Simulation summary

We ran vdW-DF3-opt2 on the Pb$_4$Se$_3$Te (001) surface (P2$_1$/m, #11) (film 10.1 angstroms in thickness) and found that its computed energy gap is 0.92 eV. We ran DFT-HSE06 on H$_{\mathrm{i}}^{0}$ in WSi$_2$C$_3$ (P3m1, #156) (supercell of 24 atoms) and found that its near-Fermi-level density of states (DOS, window half-width ≈ 0.4 eV) is 0.178 states/eV per atom. When SrCaNi4Sn2 (P-6m2) is calculated with DFT-HSE06, the formation energy per atom is -0.37 eV atom⁻¹. We ran DFT-PBEsol on Cr substituting for Al in MnAl12 (Im-3) (1 in 24) and found that its near-Fermi-level density of states (DOS, window half-width ≈ 0.4 eV) is 0.421 states/eV per atom, its spin polarisation of the electronic states near the Fermi level is 0.90 %, its cell spin magnetic moment is 3.106 μ_B and its largest atomic spin magnetic moment is 2.386 μ_B. When the Bi$_2$S$_3$ (0001) surface (R$\bar{3}$c, #167) (film 12.4 angstroms in thickness) is calculated with DFT-HSE06, the valence band maximum below the vacuum level is 5.19 eV. We ran DFT-HSE06 on the (001) surface of AgCu (P4/nmm) (14.0 Å film) and found that its work function is 4.21 eV. We ran DFT-PBEsol on BeZn$_2$SeTe$_2$ (P3m1, #156) and found that its atomic volume is 24.0 A^3/atom. When a sheet of In2SiS3 (P-1) (1 layer) is calculated with MS0 (remark: doubtful: it includes the strain energy of another functional's geometry), the formation energy per atom is -0.43 eV atom⁻¹. In the lab, CdSe0.6Te0.4 (hexagonal, P63mc) shows a band gap of 1.55 eV (film, optical absorption). We ran HISS on S$_{\mathrm{Te}}$ (site 1 of 2) in Cd$_5$Se$_3$Te$_2$ (Cm, #8) (sublattice concentration 1/6) and found that its computed widest band gap in the vicinity of the Fermi level is 1.296 eV and its computed highest occupied to lowest unoccupied eigenvalue gap is 1.296 eV. When Hf$_2$Pt$_2$InSb (I$\bar{4}$2d, #122) is calculated with r²SCAN+D3(BJ), the computed energy gap is 1.03 eV. We ran DFT-PBEsol on HfCo4Ag (F-43m) and found that its near-Fermi-level density of states (DOS, window half-width ≈ 0.4 eV) is 1.224 states/eV per atom, its spin polarisation of the electronic states near the Fermi level is -58.89 % and its largest atomic spin magnetic moment is 1.267 μ_B. When the Hf$_2$CuGa$_2$ (100) surface (P4/mbm, #127) (film 12.7 angstroms in thickness) is calculated with DFT (LDA) (remark: doubtful: it includes the strain energy of another functional's geometry), the γ$_{surf}$ is 2.28 J/m^2. We ran DFT-PBEsol on NiAuSn$_2$ (Pmmn, #59) and found that its atomic volume is 19.6 A^3/atom. When Ir$_3$Co$_4$Ag (P2/m, #10) is calculated with DFT-r2SCAN, the near-Fermi-level density of states (DOS, window half-width ≈ 0.4 eV) is 0.905 states/eV per atom, the spin polarisation of the electronic states near the Fermi level is -55.27 % and the largest atomic spin magnetic moment is 2.147 μ_B. When Zr$_{\mathrm{Al}}$ (site 1 of 2) in D022 VAl$_3$ (sublattice concentration 1/27) is calculated with DFT-r2SCAN, the unit-cell parameter a is 3.782 Å, the c lattice constant is 8.237 Å, the mean dopant-site bond length (CN = 12) is 2.812 Å and the relative variation of the volume per atom is 1.973 %. When the (110) surface of IrCoGe2 (P4/mmm) (6.2 Å film) is calculated with DFT (LDA) (remark: doubtful), the work function is 4.99 eV. We ran BLYP on the (10-10) surface of Y3IrNi2Al3 (P-62m) (12.1 Å film) and found that its computed energy gap is 0.00 eV. When the (100) surface of PtCu3 (I4/mmm) (3.7 Å film) is calculated with DFT-r2SCAN, the mean nearest-neighbour (NN) spacing is 2.515 Å, the distance between the top and bottom atomic planes of the slab is 1.830 Å and the minimum nearest-neighbour distance is 2.513 Å. When N$_{\mathrm{C}}$ in LaRu$_2$Zn$_2$C (P4/mmm, #123) (sublattice concentration 1/4) is calculated with DFT-r2SCAN, the energy of substitution is -0.58 eV. When Te$_{\mathrm{Se}}^{0}$ (site 1 of 4) in Mn$_3$Se$_4$Te$_2$ (P3m1, #156) (supercell of 36 atoms) is calculated with DFT (LDA), the near-Fermi-level density of states (DOS, window half-width ≈ 0.4 eV) is 0.743 states/eV per atom, the spin polarisation of the electronic states near the Fermi level is -19.76 %, the cell spin magnetic moment is 34.02 μ_B and the largest atomic spin magnetic moment is 3.013 μ_B. When H$_{\mathrm{i}}^{0}$ in Ca$_3$Mg$_7$In$_4$ (P$\bar{1}$, #2) (vs. pure elements, 28 atoms/cell) is calculated with DFT-PBEsol, the defect formation enthalpy ΔH$_f$ is 0.04 eV. We ran DFT-HSE06 on In substituting for Ga (4-fold site) in Ca2Ag4ZnGa3 (C222) (1 in 9) and found that its near-Fermi-level density of states (DOS, window half-width ≈ 0.4 eV) is 0.391 states/eV per atom. When V$_{\mathrm{Ba}}^{0}$ in Ba$_2$MgCu$_2$ (P4/mbm, #127) (vs. pure elements, 40 atoms/cell) is calculated with DFT-r2SCAN, the defect formation enthalpy ΔH$_f$ is 1.51 eV. When a sheet of HfTaSe$_2$Te$_2$ (Cm, #8) (3-layer) is calculated with HSE03, the near-Fermi-level density of states (DOS, window half-width ≈ 0.2 eV) is 0.403 states/eV per atom.